With GGA-PBE, we obtain for trigonal CdSe3Zn2 (P3m1, no. 156) (+1.5% uniaxial strain along [11-20]) a minimum optical phonon frequency ω_min at the Γ point (imaginary modes negative) of 25.62 1/cm.
With MACE-MPA-0 (machine-learned potential), we obtain for hexagonal InP (P63mc, no. 186) (on the lattice of InAs) (remark: without LO-TO splitting) a highest phonon wavenumber at q = 0 (without LO–TO splitting) of 283 1/cm. Measurements on unstrained InP (zinc blende, F-43m) find a highest zone-centre phonon of 305 cm⁻¹ (single crystal, 300 K, Raman scattering).
Calculations on Al4PAs3 (Pmm2) with HSE06@PBE yield a computed minimum direct energy gap of 2.084 eV.
With r²SCAN, we obtain for LiAlTi2O6 (Pmm2) (at 6 GPa) (remark: doubtful) a hole effective mass mh* harmonically averaged over directions of 1.505 m_e.
Calculations on cubic LiPd2Sn (Fm-3m, no. 225) with GGA-PBEsol yield a near-Fermi-level density of states (DOS, window half-width ≈ 0.2 eV) of 0.398 states/eV per atom and an average Fermi velocity of 8.648 10⁵ m/s.
Calculations on trigonal B3InN2P2 (P3m1, no. 156) with LDA yield a near-Fermi-level density of states (DOS, window half-width ≈ 0.2 eV) of 0.220 states/eV per atom.
Calculations on cubic BaZrO3 (Pm-3m) (+1.6% uniaxial strain along [111]) with HSEsol yield a computed minimum direct energy gap of 4.830 eV. Experiment gives unstrained BaZrO3 (cubic perovskite, Pm-3m) a smallest direct gap of 4.89 eV (UV-visible transmittance).
With r²SCAN, we obtain for rhombohedral Cd4PbSeTe4 (R3m, no. 160) a computed energy gap of 1.1 eV.